3R-CaSi2 / PBE (remark: doubtful: it includes the strain energy of another functional's geometry) / formation enthalpy: -0.38 eV/atom; vs measured: CaSi2 (6-layer polytype, R-3m): formation enthalpy -113.4 kJ/mol (powder, 298 K, Knudsen effusion mass spectrometry and microbalance)
CrMn2AlN in P4/mmm / PBE (remark: doubtful) / formation enthalpy: -0.37 eV/atom
KLaZr2O6 in Pmm2 / PBE / formation enthalpy: -3.37 eV/atom
HfAuAl in F-43m / optB88-vdW / formation enthalpy: -0.56 eV/atom
Ag6GaSb in Pmm2 / LDA (remark: doubtful: it includes the strain energy of another functional's geometry) / formation enthalpy: 0.01 eV/atom
MgCu2SiTe4 in I-4 / PET-OMat-S (machine-learned potential) / formation enthalpy: -0.26 eV/atom
AgH4SbO4 in P2/m / MACE-MPA-0+D3(BJ) (machine-learned potential) / formation enthalpy: -0.98 eV/atom
PbTi2HfS6 in P4/mmm / SevenNet-0 (machine-learned potential) (remark: doubtful: it relaxed to a cell whose proportions differ from the given one's by over 8%) / formation enthalpy: -0.86 eV/atom
In2AlN2Sb in P3m1 / r²SCAN / formation enthalpy: -0.26 eV/atom
WMoSSe3 in Cm / PBE+D3(BJ) / formation enthalpy: -0.71 eV/atom
TiW2 in Fmmm / PBEsol / formation enthalpy: -0.03 eV/atom
Hf3P4 in I-43d / MS2 (remark: doubtful: it includes the strain energy of another functional's geometry) / formation enthalpy: -1.02 eV/atom
MoWFe2Ga4Ge4 in I-42m / LDA / formation enthalpy: -0.03 eV/atom
Ba2LaVO6 in C2/m / WC / formation enthalpy: -3.06 eV/atom
Nb2CO in R-3m / PBE (remark: doubtful: it includes the strain energy of another functional's geometry) / formation enthalpy: -1.18 eV/atom
TaW4Ge3Si7 in Cm / r2SCAN+SOC (remark: doubtful: it includes the strain energy of another functional's geometry) / formation enthalpy: -0.16 eV/atom